First-principles data

SrLaAsS (R3m)
functional: PBEsol
atomic volume: 28 Å³/atom

ScZrRhCu (F-43m), +2.25% biaxial strain in the (001) plane
functional: HISS
atomic volume: 18 Å³/atom

Bi2AlO4F (C2/m)
functional: SevenNet-0 (machine-learned potential)
atomic volume: 15 Å³/atom

intermetallic Zr2Nb2Cu (I4/mmm)
functional: BLYP
atomic volume: 20 Å³/atom

intermetallic Lu3HfPd4 (Cm)
functional: HSE06
atomic volume: 20 Å³/atom

InB4P3As2 (Imm2)
functional: r²SCAN+D4
atomic volume: 15 Å³/atom

Cu2Ge (copper germanide) (Fm-3m)
functional: WC
atomic volume: 15 Å³/atom

In3Ga5P2As6 (R3m), +1.6% biaxial strain in the (0001) plane
functional: MACE-MPA-0+D3(BJ) (machine-learned potential)
atomic volume: 25 Å³/atom

MgLa2YN (magnesium lanthanum yttrium nitride) (P4/mmm)
functional: r²SCAN-L
atomic volume: 25 Å³/atom

Ag4SiGeS6 (Cm)
functional: r2SCAN
atomic volume: 22 Å³/atom

YNbO4 (P2/c)
functional: r2SCAN
atomic volume: 12 Å³/atom
expt.: YNbO4 (C2/c): volume 12.22 Å³/atom (diffraction)

intermetallic IrCu5 (R32)
functional: PET-OMAD-S (machine-learned potential)
atomic volume: 12 Å³/atom

cubic antiperovskite Mg3NSb, at 6 GPa
functional: PBEsol0
atomic volume: 15 Å³/atom

NaGaGeSeS3 (P1)
functional: PET-OMAD-S (machine-learned potential)
atomic volume: 25 Å³/atom

MgSe (magnesium selenide) (R3m), +1.6% uniaxial strain along [1-100]
functional: r2SCAN
atomic volume: 26 Å³/atom

Al2Te5 (aluminum telluride) (I4/m)
functional: PET-OMAD-S+D3(BJ) (machine-learned potential)
atomic volume: 28 Å³/atom